At the rigid-ion Morse (force field) level, hexagonal BaTiO₃ (space group P6₃/mmc) (+2% axial strain in the [0001] direction) shows a strain energy of 4.630 meV/atom and a uniaxial normal stress (compression negative) of 5.544 GPa.
According to PBE+D3(BJ), α-GaPO₄ (remark: doubtful) has a reciprocal of the direction-averaged inverse hole effective mass of 6.832 m0.
At the PBEsol level, cubic SnTe ((110) in-plane biaxial strain of +2%) shows a minimum optical phonon frequency ω_min at the Γ point (imaginary modes negative) of -33.97 cm-1.
According to SevenNet-l3i5 (machine-learned potential), CaV₂O₆ (space group C2/m) has an average volume per atom of 15.6 Å3/atom.
At the PBEsol level, GaAlO3 (space group R32) (+4.5% shear strain between [11-20] and [1-100]) shows an effective mass of electrons of 0.31 m0.
At the PET-MAD-S 1.6 (machine-learned potential) level, SrZrN2 (space group R-3m) (-0.8% biaxial strain in the (0001) plane) (remark: without LO-TO splitting) shows a highest-frequency Γ mode without LO–TO splitting of 610 cm-1.
According to HSE06, Na₂YAuF₆ (space group Fm3̄m) has a computed band gap of 2.50 eV.
According to PBEsol, InGa₂N₃ (space group P3m1) has a computed band gap of 0.33 eV.
At the PET-OMat-S (machine-learned potential) level, LaS (space group Fm-3m) (on the lattice of LaSe) (remark: without LO-TO splitting) shows a highest-frequency Γ mode without LO–TO splitting of 200 cm-1.
According to PBEsol, BiSbSeTe₂ (space group Imm2) has an electronic density of states near the Fermi level (within about 0.2 eV) of 0.649 states/eV per atom.
At the PBE level, CrTaC₂ (space group R3̄m) (FM state) shows a net magnetic moment μ of 0.45 μB per atom.
According to PBEsol, GdPd₃ (space group Pm3̄m) ((110) in-plane biaxial strain of +0.8%) has an average volume per atom of 17.1 Å3/atom. As measured, unstrained GdPd3 (Pm-3m) has a volume of 16.98 Å³/atom (diffraction).